Computed values

Formula, Space group, Method, Result, experimental value
BaCa(CO3)2, P-1, r2SCAN, volume 14.1 Å3/atom, BaCa(CO3)2 (P21): volume 13.45 Å³/atom (diffraction)
TiPdF8, "C2, no. 5", r2SCAN, magnetization M 0.00 Bohr magnetons per atom, -